K6Na(AsF6)7 (P-3) was studied in r²SCAN+rVV10, where its computed energy gap equals 6.59 eV. orthorhombic BaZnOS (Cmcm, No. 63) was studied in HSE06, where its computed energy gap equals 3.41 eV. As measured, it has a band gap of 3.9 eV (powder, diffuse reflectance).